Calculated properties

r2SCAN+rVV10 run on Ni12GaTe20Cl3 (C2/m) finished: enthalpy of formation = -0.34 eV atom⁻¹
r2SCAN+rVV10 run on Cs1 Te4 Y3 (#166), (01-15) facet finished: electron work function = 2.63 eV
r²SCAN run on ZrTe2 (P-3m1) finished: bulk modulus K = 50 GPa
r2SCAN+rVV10 run on Al2 As3 In2 Li1 Se2 (#119) finished: enthalpy of formation = -0.71 eV atom⁻¹
a learned potential, on slabs that it relaxed and DFT didn't run on TaW2N3 (P3121) finished: average surface energy of the equilibrium crystal shape from slabs relaxed with a machine-learned potential rather than DFT = 2.61 J m-2, relative area of the predominant {hkl} family on the equilibrium crystal shape (ECS), from MLIP-optimized slabs without DFT reoptimization = 30 %, flatness of the Wulff construction from slabs optimized with a machine-learned interatomic potential and not with DFT = 1, equilibrium morphology elongation (slabs optimised with an ML potential, not with DFT) = 1, sphericity of the equilibrium crystal shape from slabs relaxed with a machine-learning potential rather than DFT = 0.95
HSE06 run on TlSmMo2O8 (Pbcn) (remark: 4f levels left out) finished: calculated minimum direct band gap = 4.27 eV, calculated Eg (with SOC) = 4.06 eV
r2SCAN+U run on Ca2Fe10O17 (P321), (10-13) surface (remark: may be polar) finished: γ_surf = 1.21 J m-2
r²SCAN run on Al7 Ti5 (#12) finished: shear modulus = 81 GPa, Young's modulus E = 198 GPa
r²SCAN run on Co1 Nb2 Os1 Sn2 (#122), (100) facet finished: electron work function = 3.89 eV
r²SCAN run on MoAlB MAB phase finished: enthalpy of formation = -0.48 eV atom⁻¹; vs measured: formation enthalpy = -132 kJ/mol (layered orthorhombic MoAlB, ceramic, 298 K, thermal analysis and calorimetry with literature data for MoB and Al)
r2SCAN+rVV10 run on C1 N2 Sn1 (#166), (02-21) facet (remark: perhaps lowered by a distortion) finished: γ_surf = 0.32 J m-2
r²SCAN run on Ga2 Li4 Mg1 O8 Sn1 (#96), (100) facet finished: γ_surf = 0.90 J m-2
HSE06 run on Au1 Cs1 O4 Y2 (#164) finished: calculated minimum direct band gap = 3.06 eV, calculated Eg (with SOC) = 2.82 eV
r²SCAN run on O6 Os1 Ti2 (#51) finished: atomic volume = 10.6 A^3/atom
r²SCAN run on quartz-type GeO2 finished: bulk modulus K = 41 GPa; vs measured: bulk modulus = 34.3 GPa (quartz structure, isothermal, no pressure derivative given, static compression)
r²SCAN run on LaIr2Ga3 (Cmcm) finished: minimum site-exchange energy of two unlike atoms = 1.59 eV
r²SCAN run on Bi4 Ni3 Rh3 Sb2 Y6 (#25), (130) facet, spin-restricted finished: γ_surf = 1.09 J m-2
r²SCAN run on Al7 Au24 La16 Sr1 (#8) finished: D_calc = 10.21 g/cm3, energy relative to competing phases = 39 meV/atom, atomization energy per atom = 4.42 eV atom⁻¹, D(EF) = 0.62 per eV per atom
HSE06 run on Ag3 As2 Cs7 I6 Rb2 (#166) finished: calculated minimum direct band gap = 2.44 eV, calculated Eg (with SOC) = 2.28 eV
r2SCAN+rVV10 run on OsC2O2I2 (Fdd2) finished: magnetization M = 0.00 Bohr magnetons per atom
r²SCAN run on A15 Mo3Os (Pm-3n) finished: atomic volume = 15.3 A^3/atom; vs measured: volume = 15.33 Å³/atom (diffraction)
r²SCAN run on Al1 Be1 N4 P1 Zn1 (#82) finished: enthalpy of formation = -1.05 eV atom⁻¹
r²SCAN run on K8Zn4Ge4O15(O2) (P21) finished: hole self-trapping energy = 1.41 eV, energy of the self-trapped hole level above the valence band maximum = 2.92 eV
r²SCAN run on C3 N1 Ti3 W1 (#221) finished: D_calc = 7.86 g/cm3, energy relative to competing phases = 33 meV/atom, atomization energy per atom = 7.23 eV atom⁻¹, D(EF) = 0.34 per eV per atom